formula & symmetry & method & cell volume per atom [Å³ per atom] & experiment \\
\hline
Ba4Sn3Ge9 & Cm, no. 8 & PET-MAD-S 1.6 (machine-learned potential) & 26.8 & - \\
Rb3CoH6 & Fm-3m & r2SCAN+rVV10 & 15.0 & - \\
BeZnSn2As4 & I-42m & PBEsol & 23.5 & - \\
LiUN2 & I41/amd, no. 141 & PBEsol & 12.9 & volume 13.31 Å³/atom (diffraction) \\
Fr2Na3Br5 & C2/m, no. 12 & PBEsol & 35.1 & - \\
TaO2 & I41/a & r2SCAN & 11.7 & - \\
Ti4TaCo3 & P4/mmm, no. 123 & r2SCAN & 14.0 & - \\
thortveitite-type cadmium pyrovanadate & - & LDA & 13.6 & Cd2V2O7 (P-1): volume 12.79 Å³/atom (296 K, diffraction) \\
ZnSnP2O8 & C2/m, no. 12 & PBEsol & 11.7 & - \\
Fe13Co3 & P4/mmm, no. 123 & r2SCAN & 11.5 & - \\
LaIBr & P21/m & SCAN+rVV10 & 36.9 & - \\
VMnS4 & P-1, no. 2 & r2SCAN+rVV10 & 17.9 & - \\
Sc2ZrZn & P4/mmm, no. 123 & PBEsol & 20.3 & - \\
ruthenium diboride (RuB2) & Pmmn, no. 59 & vdW-DF3-opt1 & 9.0 & volume 8.97 Å³/atom (diffraction) \\
TiTaNi2Si4 & Pmm2 & r2SCAN & 13.3 & - \\
Mn2IrCo2AuAl2 & P-4m2, no. 115 & r2SCAN & 13.4 & - \\